Simulation summary

Compound  Symmetry  Method  non-SOC r2SCAN band gap [eV]  expt.
monoclinic Ca<sub>3</sub>(PO<sub>4</sub>)<sub>2</sub>  P2<sub>1</sub>/c, no. 14  r²SCAN  5.24  -
hexagonal Hf<sub>2</sub>N<sub>2</sub>S  P6<sub>3</sub>/mmc, no. 194  r²SCAN  1.21  -
Fr2KInBr6  Fm-3m  r²SCAN  3.11  -
hexagonal Al<sub>2</sub>C  P6<sub>3</sub>/mmc, no. 194  r²SCAN  0.07  -
rhombohedral Rb<sub>3</sub>Ag<sub>3</sub>P<sub>2</sub>  R-3m, no. 166  r²SCAN  1.62  -
cubic Mg<sub>8</sub>Sn<sub>3</sub>Ge  Pm-3m, no. 221  r²SCAN  0.36  -
rhombohedral Ba<sub>3</sub>AgBiO<sub>6</sub>  R-3c, no. 167  r²SCAN  1.72  -
cubic BAs  F-43m  r²SCAN  1.38  band gap = 1.8 eV (approximate value)
orthorhombic NaBi<sub>3</sub>O<sub>4</sub>At<sub>2</sub>  Amm2, no. 38  r²SCAN  1.48  -
trigonal NaInSiF<sub>6</sub>  P312, no. 149  r²SCAN  4.59  -
pyrite PtP<sub>2</sub>  -  r²SCAN  1.32  -
trigonal Ge<sub>2</sub>Sb<sub>2</sub>Te<sub>5</sub>  -  r²SCAN  0.31  optical gap = 0.5 eV (hexagonal)
YCuSnTeSe2  Cmcm  r²SCAN  0.56  -
rhombohedral In<sub>2</sub>S<sub>3</sub>  R-3, no. 148  r²SCAN  1.01  In2S3 (beta, tetragonal, I41/amd): band gap = 2.0 eV (single crystal, optical absorption)
triclinic C<sub>4</sub>H<sub>4</sub>ClCuN<sub>2</sub>S  P-1, no. 2  r²SCAN  1.14  -
triclinic Sr<sub>3</sub>Al<sub>3</sub>N<sub>5</sub>  P-1, no. 2  r²SCAN  2.70  -
β-Li2TiO3  C2/c  r²SCAN  3.56  -
monoclinic TlBS<sub>3</sub>  P2<sub>1</sub>/c, no. 14  r²SCAN  1.95  -
monoclinic Sr<sub>2</sub>(PO<sub>4</sub>)I  P2<sub>1</sub>/c, no. 14  r²SCAN  4.95  -
monoclinic C<sub>8</sub>H<sub>4</sub>N<sub>2</sub>  P2<sub>1</sub>/c, no. 14  r²SCAN  3.40  -
tetragonal Li<sub>2</sub>BaSiS<sub>4</sub>  I-42m, no. 121  r²SCAN  3.12  -
orthorhombic LaAuO<sub>3</sub>  Pbcm, no. 57  r²SCAN  2.25  -
orthorhombic AgBiPdS<sub>3</sub>  P2<sub>1</sub>2<sub>1</sub>2<sub>1</sub>, no. 19  r²SCAN  0.86  -
Li2TeBr6  P-31m  r²SCAN  2.50  -